Computed values

PBEsol run on Ga2 Zr3 [#127], -0.75% biaxial strain in the (001) plane finished: cell length a = 7.212 Å, lattice parameter c = 3.696 Å, theoretical density = 7.137 g/cm³, avg. NN distance r_NN = 2.678 Å, shortest Zr nearest-neighbour distance = 2.754 Å, longest Zr–X distance (X = first-shell neighbor) = 3.237 Å; vs experiment: unstrained Ga2 Zr3 (P4/mbm): a = 7.349, c = 3.692 Å (diffraction)
PBE run on rock-salt HfC [#225] finished: cell length a = 4.647 Å, theoretical density = 12.61 g/cm³, avg. NN distance r_NN = 2.324 Å; vs experiment: a = 4.64 Å, density = 12.7 g/cm³ (cubic)
r²SCAN+D3(BJ) run on Al1 B3 N4 [#44], at 4 GPa finished: cell length a = 2.615 Å, unit-cell edge length b = 12.36 Å, lattice parameter c = 4.670 Å, theoretical density = 2.539 g/cm³, avg. NN distance r_NN = 1.488 Å, shortest Al nearest-neighbour distance = 1.645 Å
PBE run on L10 AuCu [#123], at 1.5 GPa finished: cell length a = 2.867 Å, lattice parameter c = 3.613 Å, theoretical density = 14.57 g/cm³, avg. NN distance r_NN = 2.715 Å, shortest Au nearest-neighbour distance = 2.715 Å, longest Au–X distance (X = first-shell neighbor) = 2.867 Å; vs experiment: AuCu (tetra-auricupride, P4/mmm) at ambient pressure: density = 15.03 g/cm³; AuCu (P4/mmm) at ambient pressure: a = 2.8, c = 3.67 Å (X-ray diffraction)
PBEsol run on RuVO4 [Cmmm], -1.5% biaxial strain in the (001) plane finished: cell length a = 6.422 Å, unit-cell edge length b = 6.522 Å, lattice parameter c = 2.795 Å, theoretical density = 6.127 g/cm³, avg. NN distance r_NN = 1.887 Å, shortest V nearest-neighbour distance = 1.869 Å
r2SCAN run on Mg1 S3 Se3 Zn5 [#156] finished: cell length a = 3.941 Å, lattice parameter c = 19.33 Å, theoretical density = 4.371 g/cm³, avg. NN distance r_NN = 2.374 Å
r2SCAN run on AgCuIn4 [I422], +2% uniaxial strain along [001] finished: cell length a = 6.782 Å, lattice parameter c = 5.489 Å, theoretical density = 8.297 g/cm³, avg. NN distance r_NN = 2.847 Å, shortest Cu nearest-neighbour distance = 2.744 Å, longest Cu–X distance (X = first-shell neighbor) = 2.898 Å
PBE run on Fe8 Ta1 Zr3 [#160] finished: cell length a = 4.926 Å, lattice parameter c = 24.18 Å
PBE run on O6 Sn1 Sr2 Zr1 [#12], -0.75% biaxial strain in the (001) plane finished: cell length a = 9.989 Å, unit-cell edge length b = 5.787 Å, lattice parameter c = 5.857 Å, theoretical density = 5.768 g/cm³, avg. NN distance r_NN = 2.173 Å, shortest Sn nearest-neighbour distance = 2.079 Å
rev-vdW-DF2 run on C3 Ge1 Si4 [#156] finished: cell length a = 3.046 Å, lattice parameter c = 13.33 Å, theoretical density = 3.427 g/cm³, avg. NN distance r_NN = 1.957 Å
r²SCAN+D3(BJ) run on Ga3 In3 S2 Se4 [#8] finished: cell length a = 16.66 Å, unit-cell edge length b = 3.814 Å, lattice parameter c = 12.02 Å, theoretical density = 4.942 g/cm³, avg. NN distance r_NN = 2.472 Å, angle between the a and c axes of the conventional cell = 124.8 °
PBE run on Li16Ta2N8O [R-3], +0.75% biaxial strain in the (0001) plane finished: cell length a = 6.025 Å, lattice parameter c = 25.32 Å, theoretical density = 3.761 g/cm³, avg. NN distance r_NN = 2.016 Å, shortest O nearest-neighbour distance = 1.952 Å, longest O–X distance (X = first-shell neighbor) = 2.054 Å
PBEsol run on Ga2 La1 O6 Y1 [#123] finished: cell length a = 5.418 Å, lattice parameter c = 3.823 Å, theoretical density = 6.855 g/cm³, avg. NN distance r_NN = 2.070 Å
PBE+D3(BJ) run on P2 Te3 [#62], -1% biaxial strain in the (100) plane finished: cell length a = 10.36 Å, unit-cell edge length b = 3.800 Å, lattice parameter c = 12.80 Å, theoretical density = 5.862 g/cm³, avg. NN distance r_NN = 2.561 Å, shortest Te nearest-neighbour distance = 2.540 Å
r2SCAN run on Sn3Ge2SiN8 [Pm], -1% biaxial strain in the (001) plane finished: cell length a = 8.283 Å, unit-cell edge length b = 3.184 Å, lattice parameter c = 8.481 Å, theoretical density = 5.454 g/cm³, avg. NN distance r_NN = 1.857 Å, shortest N nearest-neighbour distance = 1.728 Å
PBEsol run on C2 Nb1 Si1 [#156], +1.5% uniaxial strain along [1-100] finished: cell length a = 3.230 Å, lattice parameter c = 10.89 Å, theoretical density = 4.939 g/cm³, avg. NN distance r_NN = 1.965 Å, shortest Nb nearest-neighbour distance = 2.016 Å, longest Nb–X distance (X = first-shell neighbor) = 2.169 Å